DFT results

Calculations on CaCo2Ge2 in I4/mmm with r2SCAN yield a bulk modulus B of 85 GPa.
With r²SCAN+rVV10, we obtain for Mg3(BO3)2 in Pnnm a net magnetization of 0.0 μB/atom.
Calculations on Mg6HfS8 in Fm-3m with r2SCAN yield a net magnetization of 0.0 μB/atom.
With r2SCAN, we obtain for Zr6ZnTe2 in P-62m an atomic volume of 22 A^3/atom.
Calculations on InSnTe in R-3m with r²SCAN+rVV10 yield an atomic volume of 36 A^3/atom.
Calculations on Sc2RuAl3 in P63/mmc with PBEsol yield a bulk modulus B of 119 GPa.
Calculations on the (221) face of LaPd3Pt2 in Cmmm with LDA yield a work function φ of 4.5 eV.
Calculations on the (110) face of ordered Hf0.5Zr0.5C in P4/mmm with r2SCAN yield a r²SCAN adsorption energy of CO of -1.55 eV.
With r²SCAN+D4, we obtain for As2SeS2 in P2_1/c a net magnetization of 0.0 μB/atom.
Calculations on the (110) face of AgZnInTe3 in I-42d with r²SCAN+rVV10 yield an ionisation energy of 5.3 eV.
With r2SCAN, we obtain for a neutral Sr vacancy in SrPdSn3 in I4mm (Sr-rich) a formation energy of 2.9 eV.
Calculations on CuAsSe in Pnma with r2SCAN yield a bulk modulus B of 69 GPa.
Calculations on the (10-12) face of Y2ScN3 in P-3m1 with r²SCAN+rVV10 yield a surface energy σ of 1.3 J m-2.
With r2SCAN, we obtain for mercury(II) tellurite in P-1 a shear modulus μ of 17 GPa and an elastic modulus (E) of 42 GPa.
Calculations on ilmenite-type ZnSiO3 in R-3 with a hybrid's calculation of manganese's light (HSE06 ΔSCF on r²SCAN+U's structure, scaled to measurement) yield an emission energy E_em of Mn²⁺ of 1.899 eV.
Calculations on the neutral V_Cd defect in ordered Mg0.75Cd0.25S in I-42m (Cd-rich) with r²SCAN+rVV10 yield a formation energy of 5.1 eV.